Computed values

Compound	Space group	System	Method	Result	experiment
Ti5SiN8	I-4	Al substituting for Ti (site 1 of 2), 1 in 10	r²SCAN	length of lattice vector a 6.991 Å; cell length c 6.897 Å; mean dopant–neighbour distance over the 4 closest atoms 1.866 Å; ΔV/V (per-atom volumes) -0.895 %	-
Zn4ZrP2As2	P4/mmm	Te substituting for As (4-fold site), 12.5% Te	GGA-PBEsol	length of lattice vector a 3.942 Å; cell length c 11.30 Å; mean dopant–neighbour distance over the 4 closest atoms 2.905 Å; ΔV/V (per-atom volumes) 1.425 %	-
Ir2Zn11	I-43m	-	GGA-PBEsol	length of lattice vector a 8.987 Å	a = 9.107 Å (diffraction)
211 MAX phase AlNb2C	-	Ga_Al center, 1 of 8 replaced	r²SCAN	length of lattice vector a 3.106 Å; cell length c 13.90 Å; mean dopant–neighbour distance over the 12 closest atoms 2.981 Å; ΔV/V (per-atom volumes) -0.072 %	-
trigonal Te	P3121, No. 152	-	r2SCAN+D3(BJ)	length of lattice vector a 4.470 Å; cell length c 5.934 Å	a = 4.457, c = 5.929 Å (selenium type, hexagonal)
y-Y2Si2O7	-	Al_Si center (site 2 of 2), 1 of 8 replaced	GGA-PBEsol	length of lattice vector a 5.055 Å; lattice constant b 8.003 Å; cell length c 7.371 Å; mean dopant–neighbour distance over the 4 closest atoms 1.752 Å; ΔV/V (per-atom volumes) 0.572 %	-
GaInO3	R-3, No. 148	N_O center, 1 of 24 replaced	GGA-PBE	length of lattice vector a 5.314 Å; cell length c 14.31 Å; mean dopant–neighbour distance over the 4 closest atoms 2.157 Å; ΔV/V (per-atom volumes) 0.531 %	-
AgW3	P2/m, No. 10	-	GGA-PBE	length of lattice vector a 2.701 Å; lattice constant b 4.551 Å; cell length c 5.448 Å	-
CdSiBi2	I-42d, No. 122	-	r²SCAN	length of lattice vector a 6.576 Å; cell length c 12.45 Å; ρ_calc 6.892 g/cc; nearest-neighbor distance averaged over all atoms 2.751 Å; average distance from Cd to its 4 nearest neighbors 2.900 Å	-
rhombohedral Sb	R-3m	Pb substituting for Sb, under -1% of biaxial strain in the (0001) plane, 3.12% Pb	GGA-PBEsol	length of lattice vector a 4.281 Å; cell length c 11.22 Å; mean dopant–neighbour distance over the 6 closest atoms 3.134 Å; ΔV/V (per-atom volumes) 0.506 %	-
TiSi	-	(100) film, thickness ≈ 10 Å	GGA-PBEsol	length of lattice vector a 3.620 Å; lattice constant b 4.963 Å; nearest-neighbor distance averaged over all atoms 2.442 Å; thickness t measured between outermost atomic centres 8.077 Å	-
PbFCl-type SrFCl	-	-	GGA-PBE	length of lattice vector a 4.165 Å; cell length c 7.053 Å; ρ_calc 3.856 g/cc; nearest-neighbor distance averaged over all atoms 2.720 Å; average distance from Sr to its 4 nearest neighbors 2.516 Å	a = 4.129 Å (PbFCl type)
FeB4	Pnnm	-	r²SCAN	length of lattice vector a 4.515 Å; lattice constant b 5.254 Å; cell length c 3.001 Å	a = 4.579, b = 5.298, c = 2.999 Å (orthorhombic Pnnm, single crystal X-ray diffraction, on the paper's own axes)
cubic pyrochlore Nb2Ca2O7	-	Ta_Nb center, 1 of 8 replaced	GGA-PBEsol	length of lattice vector a 10.41 Å; mean dopant–neighbour distance over the 6 closest atoms 1.973 Å; ΔV/V (per-atom volumes) 0.063 %	-
Ni5PdFeMn	P4/mmm, No. 123	-	GGA-PBEsol	length of lattice vector a 3.580 Å; cell length c 7.075 Å; ρ_calc 9.354 g/cc; nearest-neighbor distance averaged over all atoms 2.467 Å; average distance from Fe to its 12 nearest neighbors 2.474 Å	-
Pt2GeSi	Pmma, No. 51	Sn_Ge center, 1 of 8 replaced	r²SCAN	length of lattice vector a 4.970 Å; lattice constant b 4.971 Å; cell length c 5.025 Å; mean dopant–neighbour distance over the 6 closest atoms 2.649 Å; ΔV/V (per-atom volumes) 1.492 %	-
TiHf2N3	P2/m, No. 10	-	GGA-PBE	length of lattice vector a 5.463 Å; lattice constant b 3.156 Å; cell length c 7.707 Å	-
SiGe	P3m1, No. 156	-	GGA-PBEsol	length of lattice vector a 3.922 Å; cell length c 12.85 Å	-
SnGeSe2	Pmc21, No. 26	-	rev-vdW-DF2	length of lattice vector a 4.030 Å; lattice constant b 4.447 Å; cell length c 11.30 Å; ρ_calc 5.728 g/cc; nearest-neighbor distance averaged over all atoms 2.637 Å; mean interlayer distance 5.649 Å	-
TiWSiGe	Pmm2, No. 25	Mo_W center, 1 of 8 replaced	r²SCAN	length of lattice vector a 3.099 Å; lattice constant b 8.061 Å; cell length c 4.839 Å; mean dopant–neighbour distance over the 12 closest atoms 2.791 Å; ΔV/V (per-atom volumes) 0.033 %	-
Al2O3	R-3, No. 148	P_O center, 1 of 24 replaced	r²SCAN	length of lattice vector a 4.866 Å; cell length c 13.64 Å; mean dopant–neighbour distance over the 4 closest atoms 2.294 Å; ΔV/V (per-atom volumes) 4.497 %	-
Zn2HgCdS4	P3m1, No. 156	-	r²SCAN	length of lattice vector a 3.966 Å; cell length c 13.21 Å	-
Ga3As2Sb	P3m1, No. 156	Se_As center (site 1 of 2), 1 of 8 replaced	GGA-PBEsol	length of lattice vector a 4.163 Å; cell length c 10.10 Å; mean dopant–neighbour distance over the 4 closest atoms 2.599 Å; ΔV/V (per-atom volumes) 1.581 %	-
Al2GaIn3N6	P3m1, No. 156	Sc_In center (site 3 of 3), 1 of 9 replaced	r²SCAN	length of lattice vector a 3.327 Å; cell length c 16.36 Å; mean dopant–neighbour distance over the 4 closest atoms 2.071 Å; ΔV/V (per-atom volumes) -0.555 %	-
ceria (CeO2)	-	-	GGA-PBE	length of lattice vector a 5.464 Å; ρ_calc 7.009 g/cc; nearest-neighbor distance averaged over all atoms 2.366 Å; average distance from Ce to its 8 nearest neighbors 2.366 Å	a = 5.411 Å (fluorite, powder, after six TPR/OSC redox cycles, XRD), density 7.3 g/cm³ (cubic)
WHfC	P3m1, No. 156	-	r²SCAN	length of lattice vector a 3.110 Å; cell length c 5.006 Å	-
MgO	Fm-3m	-	r2SCAN+rVV10	length of lattice vector a 4.185 Å	a = 4.21 Å (powder, X-ray diffraction)
Ag2InGaTe4	I-4	Ge substituting for Ga, 1 in 4	LDA	length of lattice vector a 6.336 Å; cell length c 12.26 Å; mean dopant–neighbour distance over the 4 closest atoms 2.705 Å; ΔV/V (per-atom volumes) 0.844 %	-
AlSc2N3	I4/mmm, No. 139	-	GGA-PBEsol	length of lattice vector a 3.099 Å; cell length c 12.97 Å; ρ_calc 4.237 g/cc; nearest-neighbor distance averaged over all atoms 2.092 Å; average distance from Al to its 6 nearest neighbors 2.151 Å	-
ZrHfSr2O6	C2/m, No. 12	-	GGA-PBEsol	length of lattice vector a 9.971 Å; lattice constant b 5.779 Å; cell length c 5.800 Å	-
white tin (Sn)	-	-	GGA-PBEsol	length of lattice vector a 5.821 Å; cell length c 3.176 Å; ρ_calc 7.327 g/cc; nearest-neighbor distance averaged over all atoms 3.017 Å; minimum interatomic distance 3.017 Å	a = 5.83, c = 3.182 Å (β-Sn, polycrystal, matrix phase in melt-spun Sn-3.5Ag alloy, X-ray diffraction), density 7.3 g/cm³ (white tin, 293 K)
TiSi2C3	P3m1, No. 156	Hf_Ti center (site 1 of 2), 1 of 8 replaced	GGA-PBEsol	length of lattice vector a 3.155 Å; cell length c 15.71 Å; mean dopant–neighbour distance over the 4 closest atoms 2.095 Å; ΔV/V (per-atom volumes) 1.053 %	-